{"compound": "Cr3Ga", "space_group": "Pm-3n", "method": "MACE-MPA-0 (machine-learned potential)", "remark": "without LO-TO splitting", "top zone-centre optical mode [cm^-1]": 267}
{"compound": "AsBr2KSr2", "space_group": "P-6m2", "method": "PET-MAD-S 1.6 (machine-learned potential)", "remark": "without LO-TO splitting", "top zone-centre optical mode [cm^-1]": 192}
{"compound": "Cd2GeO6Si", "space_group": "R3", "system": "+1.6% [0001] uniaxial strain", "method": "r2SCAN", "remark": "without LO-TO splitting", "top zone-centre optical mode [cm^-1]": 738}
{"compound": "Mg4MnS5", "space_group": "P3m1", "method": "SevenNet-l3i5 (machine-learned potential)", "remark": "without LO-TO splitting", "top zone-centre optical mode [cm^-1]": 383}
{"compound": "MgO3Si", "space_group": "C2/m", "method": "MACE-MPA-0+D3(BJ) (machine-learned potential)", "remark": "without LO-TO splitting", "top zone-centre optical mode [cm^-1]": 973, "experimental value": "MgO3Si (R-3): highest zone-centre phonon 802 cm⁻¹ (powder, 293 K, Raman spectroscopy)"}
{"compound": "Al2CoRu", "space_group": "P4/mmm", "method": "PBEsol", "remark": "without LO-TO splitting", "top zone-centre optical mode [cm^-1]": 387}
{"compound": "GaTe", "system": "sheet, +1.2% biaxial strain in its plane", "method": "MACE-MPA-0 (machine-learned potential)", "remark": "without LO-TO splitting", "top zone-centre optical mode [cm^-1]": 236}
{"compound": "tetragonal OSZr", "space_group": "P4/nmm", "system": "-2% [110] uniaxial strain", "method": "r2SCAN", "remark": "without LO-TO splitting", "top zone-centre optical mode [cm^-1]": 602}
{"compound": "GeTi", "space_group": "F-43m", "system": "same cell size and shape as SnGe", "method": "PBE", "remark": "without LO-TO splitting", "top zone-centre optical mode [cm^-1]": 183}
{"compound": "cubic perovskite MoO3Pb", "space_group": "Pm-3m", "system": "under 4 GPa pressure", "method": "PBEsol", "remark": "without LO-TO splitting", "top zone-centre optical mode [cm^-1]": 615}
{"compound": "AlGaIn2O6", "space_group": "Cm", "method": "MACE-MPA-0 (machine-learned potential)", "remark": "without LO-TO splitting", "top zone-centre optical mode [cm^-1]": 723}
{"compound": "Co2IrPdSi4", "space_group": "Pm", "method": "MACE-MPA-0 (machine-learned potential)", "remark": "without LO-TO splitting", "top zone-centre optical mode [cm^-1]": 384}
{"compound": "B2NP", "space_group": "P3m1", "method": "LDA", "remark": "without LO-TO splitting", "top zone-centre optical mode [cm^-1]": 989}
{"compound": "AsBeLi", "space_group": "P4/nmm", "system": "biaxially strained by +0.75% in the (110) plane", "method": "PBEsol+D3(BJ)", "remark": "without LO-TO splitting", "top zone-centre optical mode [cm^-1]": 583}
{"compound": "BaCs2HfS4", "space_group": "P-3m1", "method": "PET-OMat-S (machine-learned potential)", "remark": "without LO-TO splitting", "top zone-centre optical mode [cm^-1]": 261}
{"compound": "LaO3Sc", "space_group": "P3m1", "method": "PBEsol", "remark": "without LO-TO splitting", "top zone-centre optical mode [cm^-1]": 576}
{"compound": "Hf2O8SnZr", "space_group": "Amm2", "method": "SevenNet-0 (machine-learned potential)", "remark": "without LO-TO splitting", "top zone-centre optical mode [cm^-1]": 678}
{"compound": "Al3As5Ga3Sb", "space_group": "P3m1", "method": "PBEsol", "remark": "without LO-TO splitting", "top zone-centre optical mode [cm^-1]": 370}
{"compound": "O8PbSiTi2", "space_group": "P3m1", "method": "SevenNet-0 (machine-learned potential)", "remark": "without LO-TO splitting", "top zone-centre optical mode [cm^-1]": 1018}
{"compound": "Al2BGaN4", "space_group": "P3m1", "method": "SevenNet-0 (machine-learned potential)", "remark": "without LO-TO splitting", "top zone-centre optical mode [cm^-1]": 1062}
{"compound": "Al2FeO6Sc", "space_group": "P-3m1", "method": "PET-OMat-S (machine-learned potential)", "remark": "not the ground state; without LO-TO splitting", "top zone-centre optical mode [cm^-1]": 732}
{"compound": "Cu3InO2", "space_group": "R-3m", "system": "+3.6% biaxial strain parallel to (0001), zero out-of-plane strain", "method": "PW91", "remark": "without LO-TO splitting", "top zone-centre optical mode [cm^-1]": 573}
{"compound": "MoS2Se2W", "space_group": "P3m1", "system": "biaxially strained by -3% in the (0001) plane", "method": "PBE+D3(BJ)", "remark": "without LO-TO splitting", "top zone-centre optical mode [cm^-1]": 448}
{"compound": "MgTe", "space_group": "F-43m", "method": "PBE", "remark": "without LO-TO splitting", "top zone-centre optical mode [cm^-1]": 232, "experimental value": "MgTe (phase not stated): zone-centre TO phonon 235 cm⁻¹ (300 K, Raman spectroscopy)"}
{"compound": "O2Si", "space_group": "Fd-3m", "system": "biaxially strained by -1% in the (111) plane", "method": "non-SCC DFTB (tight binding)", "remark": "without LO-TO splitting", "top zone-centre optical mode [cm^-1]": 1301, "experimental value": "unstrained O2Si (P42/mnm): highest zone-centre phonon 966.2 cm⁻¹ (Raman)"}
{"compound": "AlAsGaSb", "space_group": "Pmm2", "method": "PBE", "remark": "without LO-TO splitting", "top zone-centre optical mode [cm^-1]": 334}
{"compound": "RuSiV", "space_group": "F-43m", "method": "PBEsol", "remark": "without LO-TO splitting", "top zone-centre optical mode [cm^-1]": 292}
{"compound": "GaBAs2", "space_group": "R3m", "system": "on the lattice of GaBP2", "method": "PBE", "remark": "without LO-TO splitting", "top zone-centre optical mode [cm^-1]": 711}
{"compound": "C15 MgZn2", "space_group": "Fd-3m", "method": "MACE-MPA-0 (machine-learned potential)", "remark": "without LO-TO splitting", "top zone-centre optical mode [cm^-1]": 231}
{"compound": "TaN", "space_group": "P63/mmc", "method": "LDA", "remark": "without LO-TO splitting", "top zone-centre optical mode [cm^-1]": 694}
{"compound": "cubic NZr", "method": "PET-OMAD-S (machine-learned potential)", "remark": "without LO-TO splitting", "top zone-centre optical mode [cm^-1]": 502}
{"compound": "In4SbAs2P", "space_group": "P-42m", "method": "PBE+D3", "remark": "without LO-TO splitting", "top zone-centre optical mode [cm^-1]": 281}